Calculated properties

1. skippenite (Bi₂Se₂Te), freestanding sheet, 2 monolayers: PBE+D3(BJ) theoretical bandgap 0.72 eV; vs measured: bulk Bi2Se2Te (alloy, R-3m): band gap = 0.25 eV (ARPES at 10-80 K)
2. ordered W₀.₇₅Mo₀.₂₅Si₂ [P2/m], Hf(W) (site 1 of 2), 1/6 substitution: GGA-PBEsol density of electronic states g(E) within roughly 0.4 eV on either side of the Fermi level 0.231 states/eV per atom
3. InAs, (110) slab, ~9 Å thick: PBE0@PBE theoretical bandgap 2.07 eV
4. Sr₂ZrSnO₆ [I4/m], (1 0 0) surface, film 8.7 angstroms in thickness: HSE06@PBE theoretical direct gap Eg,dir 4.243 eV
5. InGaSSe [R3m], sheet, 4 layers: HSE06@PBE theoretical bandgap 1.11 eV
6. CdInGaSe₄ [P222]: WC volume 26.8 Å³/atom
7. rocksalt ZrC [Fm3̄m]: GGA-PBE formation energy per atom -0.93 eV per atom; vs measured: formation enthalpy = -47.7 kcal/mol (298 K)
8. Mg₅Zn₂O₇ [R3̄m]: MACE-MPA-0 (machine-learned potential) formation energy per atom -2.43 eV per atom